Computed values

formula; symmetry; system; method; remark; ionization potential [eV]; lab value
ZrSnS4; C2/m; 2D slab, 1-layer-thick film; LAK; -; 7.1; -
chalcopyrite AgGaS2; I-42d; (110) surface, 8.2 Å film; HSE06@PBE; -; 6.8; -
3C-SiC; F-43m; (110) surface, 4.6 Å film, hydrogen-capped; GGA-PBEsol; -; 5.2; -
wurtzite GaP; P63mc; (10-10) surface, 13.4 Å film; GGA-PBE; -; 5.2; GaP (F-43m): ionisation energy 5.86 eV
chalcopyrite CuInSe2; I-42d; (110) surface, 10.2 Å film; PBE+D3(BJ); -; 5.0; CuInSe2 (I-42d): ionisation energy 5.65 eV (single crystal, (011) face, photoelectron spectroscopy)
wurtzite InP(11-20); -; 4.2 Å thin film; HSE06@PBE; -; 6.0; InP (F-43m): ionisation energy 5.85 eV
InSb3Te6; Cm; sheet, 2 layers; r2SCAN+D3(BJ); doubtful; 5.1; -
ordered Mg0.5Zn0.5O(110); P4/mmm; 8.6 Å thin film; HSE06 hybrid DFT; -; 5.6; -
SiO2(110); C222_1; 13.1 Å thin film; r2SCAN meta-GGA; -; 7.1; SiO2 (amorphous): ionisation energy 9.4 eV
BiSbTe3; R3m; 2D slab, 3-layer; HSE06@PBE; doubtful; 4.9; -
rutile GeO2(100); -; 4.5 Å thin film; HSE06@PBE; -; 10.0; -
ordered Ga0.4Al0.6As; -; (100)-oriented slab, thickness ≈ 8 Å, indexed as {110} in the underlying cubic cell, Sb substituted for the outermost As; GGA-PBE; -; 4.6; -